Computed values

Within SCAN, α-tin selenide is found to have a shear modulus (isotropic average) of 16.2 GPa, an E_iso of 40.8 GPa, a polycrystalline Poisson's ratio ν of 0.257, an elastic stiffness constant C11 of 48.6 GPa, an elastic stiffness constant C12 of 12.8 GPa and an elastic stiffness constant C13 of 16.9 GPa. In the lab, SnSe (Pnma) shows a shear modulus of 16 GPa (α), a Young's modulus of 26.4 GPa (ultrasonic pulse echo) and a Poisson's ratio of 0.22 (α).
Within optB86b-vdW, cubic lanthanum zirconate (space group Fd-3m, No. 227) is found to have a shear modulus (isotropic average) of 85.8 GPa, an E_iso of 219 GPa, a polycrystalline Poisson's ratio ν of 0.278, an elastic stiffness constant C11 of 272 GPa, an elastic stiffness constant C12 of 111 GPa and an elastic stiffness constant C13 of 111 GPa. In the lab, La2Zr2O7 (Fd-3m) shows a shear modulus of 94.2 GPa (pyrochlore, ceramic, 298 K, fully dense value, ultrasonic pulse-echo), a Young's modulus of 236.2 GPa (polycrystal, 95.5% dense, pulse-echo) and a Poisson's ratio of 0.28.
Within vdW-DF-cx, α-titanium silicon carbide is found to have a shear modulus (isotropic average) of 147 GPa, an E_iso of 352 GPa, a polycrystalline Poisson's ratio ν of 0.198, an elastic stiffness constant C11 of 380 GPa, an elastic stiffness constant C12 of 92.9 GPa and an elastic stiffness constant C13 of 109 GPa. In the lab, it shows a shear modulus of 139 GPa, a Young's modulus of 326 GPa and a Poisson's ratio of 0.192.
Within BEEF-vdW, antifluorite sodium sulfide is found to have a shear modulus (isotropic average) of 19.4 GPa, an E_iso of 47.8 GPa, a polycrystalline Poisson's ratio ν of 0.233, an elastic stiffness constant C11 of 55.8 GPa, an elastic stiffness constant C12 of 16.8 GPa and an elastic stiffness constant C13 of 16.8 GPa. When Na2S (Fm-3m) is measured, the C11 is 81.4 GPa (antifluorite) and the C12 is 33.4 GPa (antifluorite).
Within vdW-DF-cx, hexagonal Re2C (space group P6_3/mmc, No. 194) is found to have a shear modulus (isotropic average) of 278 GPa, an E_iso of 684 GPa, a polycrystalline Poisson's ratio ν of 0.231, an elastic stiffness constant C11 of 757 GPa, an elastic stiffness constant C12 of 238 GPa and an elastic stiffness constant C13 of 217 GPa.
tetragonal diiron arsenide (space group P4/nmm, No. 129) was studied in DFT (LDA), where its shear modulus (isotropic average) equals 54.9 GPa, its E_iso equals 151 GPa, its polycrystalline Poisson's ratio ν equals 0.372, its elastic stiffness constant C11 equals 268 GPa, its elastic stiffness constant C12 equals 130 GPa and its elastic stiffness constant C13 equals 155 GPa.
Within SCAN, L12 Zr3Al is found to have a shear modulus (isotropic average) of 56.9 GPa, an E_iso of 144 GPa, a polycrystalline Poisson's ratio ν of 0.263, an elastic stiffness constant C11 of 151 GPa, an elastic stiffness constant C12 of 75.9 GPa and an elastic stiffness constant C13 of 75.9 GPa. Measurements on Zr3Al (Pm-3m) find a Young's modulus of 135 GPa (L1_2).
calcite (calcium carbonate) was studied in DFT-PBEsol, where its shear modulus (isotropic average) equals 32.4 GPa, its E_iso equals 85.8 GPa, its polycrystalline Poisson's ratio ν equals 0.323, its elastic stiffness constant C11 equals 156 GPa, its elastic stiffness constant C12 equals 64.2 GPa and its elastic stiffness constant C13 equals 59.0 GPa. When CaCO3 (R-3c) is measured, the shear modulus is 31.8 GPa, the Young's modulus is 88.3 GPa (polycrystal, pressed powder compact, 8 um particles, extrapolated to zero porosity, beam bending), the Poisson's ratio is 0.32 (calcite, isotropic polycrystalline average), the C11 is 144 GPa (calcite), the C12 is 55.78 GPa (calcite, single crystal, 300 K) and the C13 is 51.1 GPa (calcite).
Within PBE+D3, tetragonal trinickel phosphide is found to have a shear modulus (isotropic average) of 65.8 GPa, an E_iso of 179 GPa, a polycrystalline Poisson's ratio ν of 0.360, an elastic stiffness constant C11 of 281 GPa, an elastic stiffness constant C12 of 187 GPa and an elastic stiffness constant C13 of 171 GPa.
wolframite InTaO4 (space group P2/c) was studied in optB88-vdW, where its shear modulus (isotropic average) equals 70.0 GPa, its E_iso equals 185 GPa, its polycrystalline Poisson's ratio ν equals 0.323, its elastic stiffness constant C11 equals 247 GPa, its elastic stiffness constant C12 equals 145 GPa and its elastic stiffness constant C13 equals 143 GPa.
Within revPBE+D3, wurtzite GaN (space group P63mc) is found to have a shear modulus (isotropic average) of 104 GPa, an E_iso of 261 GPa, a polycrystalline Poisson's ratio ν of 0.260, an elastic stiffness constant C11 of 332 GPa, an elastic stiffness constant C12 of 123 GPa and an elastic stiffness constant C13 of 87.5 GPa. When it is measured, the shear modulus is 121 GPa (wurtzite, single crystal, indentation), the Young's modulus is 308 GPa (single crystal), the Poisson's ratio is 0.23 (wurtzite), the C11 is 360.7 GPa (wurtzite, 0 K, antenna-transmission acoustic resonance), the C12 is 145 GPa (single crystal, 300 K) and the C13 is 106 GPa (single crystal, 300 K).
BeTe (space group F-43m) was studied in HSEsol, where its shear modulus (isotropic average) equals 44.2 GPa, its E_iso equals 107 GPa, its polycrystalline Poisson's ratio ν equals 0.214, its elastic stiffness constant C11 equals 106 GPa, its elastic stiffness constant C12 equals 40.9 GPa and its elastic stiffness constant C13 equals 40.9 GPa. As measured, BeTe (F-43m) has a C11 of 89 GPa (film, Raman frequencies of folded acoustic phonons).
CsCl-type LaAg was studied in PBE0, where its shear modulus (isotropic average) equals 24.2 GPa, its E_iso equals 63.2 GPa, its polycrystalline Poisson's ratio ν equals 0.304, its elastic stiffness constant C11 equals 84.5 GPa, its elastic stiffness constant C12 equals 38.2 GPa and its elastic stiffness constant C13 equals 38.2 GPa. Experimentally, it has a C11 of 60.3 GPa (270 K, elastic constant measurement) and a C12 of 43.2 GPa (270 K, elastic constant measurement).
Within r2SCAN+rVV10, β-gallium oxide is found to have a shear modulus (isotropic average) of 79.9 GPa, an E_iso of 210 GPa, a polycrystalline Poisson's ratio ν of 0.312, an elastic stiffness constant C11 of 246 GPa, an elastic stiffness constant C12 of 127 GPa and an elastic stiffness constant C13 of 143 GPa. As measured, it has a shear modulus of 88 GPa (β, Voigt average from measured single-crystal stiffnesses), a Young's modulus of 261 GPa (β, single crystal, thin suspended crystal, nanomechanical resonator) and a Poisson's ratio of 0.295 (β, 298 K, Voigt average of measured single-crystal stiffnesses).
Within MS2, rock-salt tantalum carbide is found to have a shear modulus (isotropic average) of 233 GPa, an E_iso of 572 GPa, a polycrystalline Poisson's ratio ν of 0.227, an elastic stiffness constant C11 of 786 GPa, an elastic stiffness constant C12 of 130 GPa and an elastic stiffness constant C13 of 130 GPa. In experiments on it, the shear modulus is 221 GPa, the Young's modulus is 560 GPa, the Poisson's ratio is 0.24 (face centered cubic), the C11 is 550 GPa (B1, single crystal, neutron data) and the C12 is 150 GPa (B1, single crystal, neutron data).
Within revPBE+D3, face-centered cubic aluminum is found to have a shear modulus (isotropic average) of 45.1 GPa, an E_iso of 117 GPa, a polycrystalline Poisson's ratio ν of 0.294, an elastic stiffness constant C11 of 146 GPa, an elastic stiffness constant C12 of 69.1 GPa and an elastic stiffness constant C13 of 69.1 GPa. As measured, Al (Fm-3m) has a shear modulus of 25 GPa, a Young's modulus of 70 GPa (thin rod), a Poisson's ratio of 0.34 (pure, soft), a C11 of 108.2 GPa (fcc) and a C12 of 60.41 GPa (single crystal, 298 K).